Simulation summary

When FrCs₃I₄ (space group Cmmm, #65) is calculated with DFT-PBEsol (remark: without LO-TO splitting), the highest zone-center phonon frequency is 64 cm-1.

When AsSeCl (space group C2/m, #12) is calculated with r2SCAN+D3(BJ) (remark: without LO-TO splitting), the highest zone-center phonon frequency is 277 cm-1.

When ScCo₄Au (space group F-43m, #216) is calculated with DFT-PBEsol (remark: without LO-TO splitting), the highest zone-center phonon frequency is 329 cm-1.

We ran DFT (r2SCAN) on ilmenite-type MnNiO₃ ((0001) plane strained biaxially by -3%) (remark: without LO-TO splitting) and found that its highest zone-center phonon frequency is 695 cm-1.

When LaCo₂Ge₂ (space group I4/mmm, #139) is calculated with hybrid DFT (HSE06) (remark: without LO-TO splitting), the highest zone-center phonon frequency is 293 cm-1.

When Fe₆AlGaSi₄ (space group I4/mmm, #139) (+3% [001] uniaxial strain) is calculated with hybrid DFT (HSE06) (remark: without LO-TO splitting), the highest zone-center phonon frequency is 461 cm-1.

We ran DFT-PBEsol on Cs₃TlF₄ (space group R3m, #160) ((0001) plane strained biaxially by -2%) (remark: without LO-TO splitting) and found that its highest zone-center phonon frequency is 204 cm-1.

When Cs₂TiBr₅I (space group I4mm, #107) (biaxially strained by +1% in the (110) plane, cell otherwise fixed) is calculated with DFT-PBEsol (remark: without LO-TO splitting), the highest zone-center phonon frequency is 253 cm-1.

We ran MACE-MPA-0 (machine-learned potential) on NbCu₅ (space group Cmmm, #65) (remark: without LO-TO splitting) and found that its highest zone-center phonon frequency is 231 cm-1.

As measured, PbO2 (P42/mnm) has a highest zone-centre phonon of 653 cm⁻¹ (Raman). We ran WC on pyrite-type PbO₂ (space group Pa-3, #205) (remark: without LO-TO splitting) and found that its highest zone-center phonon frequency is 527 cm-1.

When Zr₃Ti₃Te₄ (space group Amm2, #38) (+2% [100] uniaxial strain) is calculated with r2SCAN+D3(BJ) (remark: without LO-TO splitting), the highest zone-center phonon frequency is 250 cm-1.

When In2CF2 (space group P-3m1) is calculated with rVV10 (remark: without LO-TO splitting), the highest zone-center phonon frequency is 410 cm-1.